compound & symmetry & case & theory & remark & cell volume per atom [Å³ per atom] & observed \\
\hline
IrCo2 & P-3m1, No. 164 & +1.2% strain applied along the [0001] axis & DFT (PBEsol) & not the ground state & 12.0 & - \\
AlBN2 & Pmm2, No. 25 & - & rev-vdW-DF2 & - & 9.9 & - \\
chalcopyrite NaPN2 & I-42d & -0.8% biaxial strain in the (001) plane & DFT (PBE) & - & 11.1 & unstrained NaPN2 (I-42d): volume = 10.78 Å³/atom (diffraction) \\
ordered Si0.5Ge2.5N4 & Pm, No. 6 & under biaxial strain of +1.6% in the (001) plane & r2SCAN meta-GGA & - & 12.2 & - \\
LaMn12Fe & Fm-3c, No. 226 & - & DFT (PBE) & - & 12.5 & - \\
ordered Mg0.5Hg0.5Se & R-3m, No. 166 & - & PET-MAD-S 1.6 (machine-learned potential) & - & 22.5 & - \\
WTi2VS8 & Cmm2 & +2.4% biaxial strain in the (001) plane & r2SCAN meta-GGA & - & 19.4 & - \\
KPd2O3 & R-3m, No. 166 & - & PET-OMat-S (machine-learned potential) & - & 17.3 & volume = 16.66 Å³/atom (293 K, diffraction) \\
BiPb2TaO6 & Fm-3m, No. 225 & - & DFT (PBE) & - & 15.9 & - \\
ordered LiTa0.5Nb0.5O3 & R-3, No. 148 & under biaxial strain of +3% in the (0001) plane & MACE-MPA-0 (machine-learned potential) & - & 11.4 & - \\
Ir2Pd2AlAs & P4mm, No. 99 & - & PET-MAD-S 1.6 (machine-learned potential) & - & 15.6 & - \\
ordered GeS0.25Se0.5Te0.25 & Pm, No. 6 & - & r²SCAN+rVV10 & - & 24.2 & - \\
cubic SrSnO3 & - & - & rigid-ion Morse (force field) & - & 13.5 & SrSnO3 (Pnma): volume = 13.07 Å³/atom (diffraction) \\
SnSi4C5 & R3m & - & PET-OMat-S (machine-learned potential) & - & 11.6 & - \\
ordered Cd0.5Zn0.5S & Cm, No. 8 & - & DFT (PBEsol) & - & 21.9 & - \\
AsInS2Te & Imm2, No. 44 & - & PET-OMat-S (machine-learned potential) & - & 32.0 & - \\